DFT results

DFT (r2SCAN) predicts that AlAsS2 (space group P2/c) (at 6 GPa) has a unit-cell parameter a of 7.818 angstrom, a unit cell dimension b of 3.324 angstrom, a length of lattice vector c of 5.774 angstrom, a density ρ of 3.795 g cm⁻³, a mean distance to the closest neighbouring atom of 2.362 angstrom and a minimum first-shell distance around As of 2.471 angstrom.
DFT (r2SCAN) predicts that TaNbO4 (space group Pmn2_1) has a unit-cell parameter a of 2.906 angstrom, a unit cell dimension b of 9.901 angstrom, a length of lattice vector c of 4.933 angstrom, a density ρ of 7.907 g cm⁻³, a mean distance to the closest neighbouring atom of 1.992 angstrom and a minimum first-shell distance around Ta of 1.953 angstrom.
HSE06+D3 gives ZrICl (space group C2/m) a unit-cell parameter a of 15.16 angstrom, a unit cell dimension b of 3.548 angstrom, a length of lattice vector c of 6.384 angstrom, a density ρ of 5.125 g cm⁻³ and a mean distance to the closest neighbouring atom of 2.739 angstrom.
DFT-PBEsol predicts that Co6Al5Si (space group Cmmm) has a unit-cell parameter a of 3.976 angstrom, a unit cell dimension b of 11.93 angstrom, a length of lattice vector c of 5.607 angstrom, a density ρ of 6.451 g cm⁻³ and a mean distance to the closest neighbouring atom of 2.403 angstrom.
r2SCAN+D3(BJ) predicts that ZrSe3 (space group Cmcm) (at 1 GPa) has a unit-cell parameter a of 5.387 angstrom, a unit cell dimension b of 18.81 angstrom, a length of lattice vector c of 3.743 angstrom, a density ρ of 5.746 g cm⁻³, a mean distance to the closest neighbouring atom of 2.539 angstrom and a minimum first-shell distance around Zr of 2.727 angstrom.
HSE06+D3 gives LiH3N3C3Se3Cl (space group R3m) (at 2 GPa) a unit-cell parameter a of 8.789 angstrom, a length of lattice vector c of 10.29 angstrom, a density ρ of 2.607 g cm⁻³, a mean distance to the closest neighbouring atom of 1.411 angstrom and a relative volume variation of -9.460 %.
DFT-PBEsol predicts that Sr3Au2Sn3Pb (space group P1) (Cm order with 67% unlike pairs) has a unit-cell parameter a of 4.874 angstrom, a unit cell dimension b of 6.244 angstrom, a length of lattice vector c of 9.403 angstrom, a density ρ of 7.953 g cm⁻³ and a mean distance to the closest neighbouring atom of 2.940 angstrom.
DFT (r2SCAN) predicts that Y4Ag2ZnGa (space group R-3m) has a unit-cell parameter a of 5.093 angstrom, a length of lattice vector c of 25.01 angstrom, a density ρ of 6.264 g cm⁻³, a mean distance to the closest neighbouring atom of 3.091 angstrom, a minimum first-shell distance around Zn of 3.120 angstrom and a d_max from Zn to its first coordination shell of 3.126 angstrom.
DFT (r2SCAN) gives Ti2Rh (space group I4/mmm) (at 10 GPa) a unit-cell parameter a of 3.002 angstrom, a length of lattice vector c of 9.609 angstrom, a density ρ of 7.621 g cm⁻³, a mean distance to the closest neighbouring atom of 2.635 angstrom, a minimum first-shell distance around Ti of 2.635 angstrom and a d_max from Ti to its first coordination shell of 3.243 angstrom. As measured, Ti2Rh (MoSi2 type, I4/mmm) at ambient pressure has a = 3.078, c = 9.882 Å. As measured, Ti2Rh (phase not stated) at ambient pressure has a density of 6.76 g/cm³.
DFT-PBEsol gives Mn2PtPdNi2 (space group P4/mmm) a unit-cell parameter a of 2.767 angstrom, a length of lattice vector c of 10.13 angstrom, a density ρ of 11.32 g cm⁻³, a mean distance to the closest neighbouring atom of 2.528 angstrom, a minimum first-shell distance around Pd of 2.673 angstrom and a d_max from Pd to its first coordination shell of 2.767 angstrom.
HSE06+D3 predicts that MnO3Cl (space group Cmc2_1) (at 6 GPa) has a unit-cell parameter a of 6.454 angstrom, a unit cell dimension b of 9.541 angstrom, a length of lattice vector c of 4.592 angstrom, a density ρ of 3.251 g cm⁻³, a mean distance to the closest neighbouring atom of 1.650 angstrom and a minimum first-shell distance around Cl of 2.049 angstrom. In experiments on MnO3Cl (Cmc21), a = 7.154, b = 10.083, c = 5.009 Å (single crystal, single-crystal X-ray diffraction, on the paper's own axes).
DFT (r2SCAN) predicts that CoNi7Si2Ge2 (space group Pm) (+2% biaxial strain in the (010) plane) has a unit-cell parameter a of 5.167 angstrom, a unit cell dimension b of 3.625 angstrom, a length of lattice vector c of 7.244 angstrom, a density ρ of 8.215 g cm⁻³, a mean distance to the closest neighbouring atom of 2.323 angstrom and a minimum first-shell distance around Ge of 2.341 angstrom.
r2SCAN+D3(BJ) predicts that C4H8N10O8 (space group P-1) has a unit-cell parameter a of 5.765 angstrom, a unit cell dimension b of 7.298 angstrom, a length of lattice vector c of 8.185 angstrom, a density ρ of 1.897 g cm⁻³, a mean distance to the closest neighbouring atom of 1.197 angstrom and a minimum first-shell distance around C of 1.312 angstrom. Experiment gives it a = 5.769, b = 7.321, c = 8.406 Å (single crystal, 296 K, single-crystal X-ray diffraction, on the paper's own axes).
DFT (r2SCAN) predicts that Sr2PdGa3 (space group P-6m2) has a unit-cell parameter a of 4.319 angstrom, a length of lattice vector c of 9.381 angstrom, a density ρ of 5.378 g cm⁻³, a mean distance to the closest neighbouring atom of 2.793 angstrom and a shortest Pd–X distance (X any atom) of 2.493 angstrom.
r2SCAN+rVV10 gives Pb4Bi4Se5Te5 (space group Pm) (+1.6% biaxial strain in the (001) plane) a unit-cell parameter a of 7.656 angstrom, a unit cell dimension b of 4.427 angstrom, a length of lattice vector c of 17.10 angstrom, a density ρ of 7.730 g cm⁻³, a mean distance to the closest neighbouring atom of 3.033 angstrom and a minimum first-shell distance around Bi of 2.864 angstrom.
hybrid DFT (HSE06) predicts that RuAsSe (space group P2_1) (+1% biaxial strain in the (001) plane) has a unit-cell parameter a of 6.120 angstrom, a unit cell dimension b of 6.117 angstrom, a length of lattice vector c of 6.131 angstrom, a density ρ of 8.033 g cm⁻³, a mean distance to the closest neighbouring atom of 2.429 angstrom and a minimum first-shell distance around Se of 2.407 angstrom. When unstrained RuAsSe (arsenopyrite type, P21/c) is measured, the density is 8.11 g/cm³ (298 K, X-ray density).
hybrid DFT (HSE06) gives Rb4KH5 (space group R-3m) a unit-cell parameter a of 4.208 angstrom, a length of lattice vector c of 51.58 angstrom, a density ρ of 2.432 g cm⁻³ and a mean distance to the closest neighbouring atom of 2.967 angstrom.
DFT (r2SCAN) gives V4MnMo3 (space group Im-3m) a unit-cell parameter a of 6.033 angstrom, a density ρ of 8.265 g cm⁻³ and a mean distance to the closest neighbouring atom of 2.613 angstrom.
DFT-PBEsol predicts that TbOF (space group R-3m) has a unit-cell parameter a of 3.800 angstrom, a length of lattice vector c of 19.10 angstrom, a density ρ of 8.089 g cm⁻³ and a mean distance to the closest neighbouring atom of 2.322 angstrom. As measured, TbOF (R-3m) has a = 3.841, c = 19.15 Å (rhombohedral). As measured, TbOF (phase not stated) has a density of 7.89 g/cm³.
r2SCAN+rVV10 predicts that C6H14F2N2O10Sn2 (space group P-1) (at 2 GPa) has a unit-cell parameter a of 5.894 angstrom, a unit cell dimension b of 7.260 angstrom, a length of lattice vector c of 7.841 angstrom, a density ρ of 2.898 g cm⁻³, a mean distance to the closest neighbouring atom of 1.198 angstrom and a minimum first-shell distance around O of 0.966 angstrom. Experiment gives C6H14F2N2O10Sn2 (P-1) a = 6.045, b = 7.704, c = 8.025 Å (crystal structure determination, on the paper's own axes).
rVV10 predicts that C31H27NO (space group P1) (+1.2% biaxial strain in the (100) plane) has a unit-cell parameter a of 7.061 angstrom, a unit cell dimension b of 9.411 angstrom, a length of lattice vector c of 18.47 angstrom, a density ρ of 1.294 g cm⁻³, a mean distance to the closest neighbouring atom of 1.143 angstrom and a minimum first-shell distance around N of 1.474 angstrom. When C31H27NO (P1) is measured, a = 7.284, b = 9.462, c = 18.426 Å (single crystal, single-crystal X-ray diffraction, on the paper's own axes).
DFT (r2SCAN) gives CaMoO4 (space group I4_1/a) (at 16 GPa) a unit-cell parameter a of 5.038 angstrom, a length of lattice vector c of 10.74 angstrom, a density ρ of 4.875 g cm⁻³ and a mean distance to the closest neighbouring atom of 1.861 angstrom. Experimentally, CaMoO4 (I41/a) at ambient pressure has a = 5.23, c = 11.44 Å. Experimentally, CaMoO4 (powellite, I41/a) at ambient pressure has a density of 4.34 g/cm³ (natural mineral, typical average).
DFT (r2SCAN) predicts that Ag4Sn (space group C2/m) (+3.6% biaxial strain in the (100) plane) has a unit-cell parameter a of 9.430 angstrom, a unit cell dimension b of 4.406 angstrom, a length of lattice vector c of 6.776 angstrom, a density ρ of 9.762 g cm⁻³, a mean distance to the closest neighbouring atom of 2.876 angstrom and a minimum first-shell distance around Ag of 2.868 angstrom. Experimentally, unstrained Ag4Sn (Mg type (hP2), P63/mmc) has a density of 10 g/cm³.
DFT (r2SCAN) predicts that rock-salt YSe (at 4.5 GPa) has a unit-cell parameter a of 5.668 angstrom, a density ρ of 6.124 g cm⁻³, a mean distance to the closest neighbouring atom of 2.834 angstrom, a minimum first-shell distance around Se of 2.834 angstrom, a d_max from Se to its first coordination shell of 2.834 angstrom and a relative volume variation of -4.687 %. Experiment gives YSe (Fm-3m) at ambient pressure a = 5.711 Å.